GAM predicts that SnMgKCsS4 (space group I222, orthorhombic) has a formation energy of -0.87 eV per atom.
rVV10 predicts that Cr2MnO8 (space group P-3, trigonal) has a net magnetic moment of 0.27 μB per atom.
LDA gives the (001) Sn4Ni2Co surface (space group C2/m, monoclinic) (10.0 Å thick film) (remark: doubtful: it includes the strain energy of another functional's geometry) a surface energy of 1.10 J/m².
SG4 predicts that Sn4PbSe5 (space group C2/m, monoclinic) (remark: doubtful: it includes the strain energy of another functional's geometry) has a formation energy of -0.46 eV per atom.
optPBE-vdW gives Au substituting for Ta (site 1 of 3) in Ta5Si3 (space group Fmmm) (1 in 20) a density of states within about 0.4 eV of the Fermi level of 0.407 states/eV per atom.
r²SCAN+SOC gives Ge-site Sn (4-fold site) in GaCo4Y2Ge3 (space group C222, orthorhombic) (1 out of 9) a density of states within about 0.4 eV of the Fermi level of 0.739 states/eV per atom.
optB88-vdW predicts that a neutral Sn-on-Te antisite in SnHfS2Te2 (space group P-3m1, trigonal) (simulation box of 24 atoms) has a density of states within about 0.4 eV of the Fermi level of 0.487 states/eV per atom.
HSE gives a neutral Zr vacancy (3-fold site) in Zr4CuN2 (space group P21/m) (28-atom cell) a density of states within about 0.4 eV of the Fermi level of 0.416 states/eV per atom.
SG4 gives Cr5MnSi2 (space group P-4m2) a density of states within about 0.4 eV of the Fermi level of 0.780 states/eV per atom.
r²SCAN+rVV10 gives Ba2In2O5 (space group C2/m) a computed widest gap near the Fermi level of 2.297 eV and a computed gap between filled and empty levels of 2.297 eV. Experimentally, Ba2In2O5 (Ima2) has an optical gap of 2.94 eV (at an unstated temperature, by diffuse reflectance spectroscopy, on a polycrystal).
r²SCAN predicts that a neutral Ge vacancy in Ta2Mn3Ge (space group P63/mmc) (36-atom cell, from the pure elements) has a formation energy of 3.84 eV.
r²SCAN predicts that Tl-site Pb in TlPd3H (space group Pm-3m, cubic) (1 out of 7) has a lattice constant a of 4.099 Å, a mean distance from the doped site to its 12 nearest neighbours of 2.900 Å and a change in volume per atom of 0.192 %.